WSnO5 in #6 by GGA-PBE → volume 13.8 Å³/atom
Al2YLuO6 in #123 by r²SCAN → energy of formation -3.46 eV/atom
matlockite-type BaFCl by GGA-PBE → lowest optical phonon at the zone centre (negative if imaginary) 75.96 cm⁻¹, mean electronic relative permittivity 2.922, long-wavelength refractive index (mean over directions) 1.709, birefringence (extraordinary less ordinary index) -0.012; vs experiment: refractive index 1.64 (tetragonal, at 589 nm)
NiCoSi4 in #12, +1% biaxial strain in the (001) plane by DFT-LDA → lattice constant a 12.57 Å, lattice constant b 3.788 Å, lattice constant c 6.449 Å, density 5.063 g/cm³, mean distance to the nearest neighbour 2.287 Å, shortest distance from Co to its first shell of neighbours 2.269 Å
ordered Ge0.25Si0.75 in #31, +0.75% biaxial strain in the (001) plane by GGA-PBEsol → mean electron mass 0.26 m_e
HfZrAs2P2 in Pm by PET-MAD-S 1.6 (machine-learned potential) → energy of formation -0.95 eV/atom
Ti2SnPbO6 in #123 by r²SCAN → volume 12.1 Å³/atom
ScBN2 in #156 by GGA-PBEsol (remark: doubtful) → mean electron mass 0.94 m_e
ordered In0.25Ga0.25Al0.5P in #115 by r²SCAN → calculated smallest direct gap 1.996 eV
GaB2N2Sb in Cm by rVV10 → density of states within about 0.2 eV of the Fermi level 0.300 states/eV per atom
Y2O3 in #11 by DFT-LDA → calculated smallest direct gap 2.624 eV; vs experiment: Y2O3 (Ia-3): band gap 5.6 eV (approximate)
PbMgSe2 in #166 by MACE-MPA-0 (machine-learned potential) → bulk modulus 52 GPa
Fe3Ni2 in C2/m by GGA-PBEsol → shortest distance from Ni to its first shell of neighbours 2.397 Å, longest distance from Ni to its first shell of neighbours 2.807 Å
CuPt-ordered In0.5Ga0.5P, at 1.5 GPa by GFN1-xTB (tight binding) (remark: without LO-TO splitting) → top optical phonon 354 cm-1; vs experiment: In0.5Ga0.5P (alloy, F-43m) at ambient pressure: highest zone-centre phonon 372 cm⁻¹ (infrared transmission)
PdPtK4 in #166 by r²SCAN → calculated band gap 0.98 eV
ordered NiGe0.25Si0.75 in #146 by MACE-MPA-0 (machine-learned potential) → volume 11.7 Å³/atom
norsethite MgBaC2O6 in #166 by GGA-PBEsol → lattice constant a 5.029 Å, lattice constant c 16.44 Å, density 3.896 g/cm³, mean distance to the nearest neighbour 1.529 Å; vs experiment: a = 5.022, c = 16.752 Å (X-ray diffraction); MgBaC2O6 (norsethite, R32): density 3.84 g/cm³ (calculated from lattice constants, X-ray density)
AlIn2SbAs2 in #156, +1.6% biaxial strain in the (0001) plane, other dimensions held by PET-OMat-S+D3(BJ) (machine-learned potential) (remark: without LO-TO splitting) → top optical phonon 335 cm-1
Ge5Si9 in #160 by GFN1-xTB (tight binding) → mean electron mass 0.33 m_e
Mg2Cd2S3Se in Cmmm, +2% biaxial strain in the (010) plane, other dimensions held by PET-OMAD-S (machine-learned potential) → lowest optical phonon at the zone centre (negative if imaginary) 47.83 cm⁻¹
K5CuSb2 in R-3m, -1.2% biaxial strain in the (0001) plane by DFT-LDA (remark: doubtful) → hole mass (harmonic mean over directions) 1.064 m_e
ordered BaZr0.5Ti0.5O3 in #123, at 5 GPa by GGA-PBE → volume 13.8 Å³/atom
ordered K0.4Na0.6I in #139 by PET-MAD-S 1.6 (machine-learned potential) → shear modulus (Hill average) 8.84 GPa, Young's modulus (Hill average) 22.21 GPa, elastic constant C11 25.41 GPa, elastic constant C12 13.00 GPa, elastic constant C13 5.81 GPa, elastic constant C33 36.54 GPa
spinel Ti2LiO4, +4.5% biaxial strain in the (001) plane by GGA-PBE → density of states within about 0.4 eV of the Fermi level 0.359 states/eV per atom, energy relative to the unstrained cell 25.22 meV/atom, mean in-plane stress, positive in tension 8.119 GPa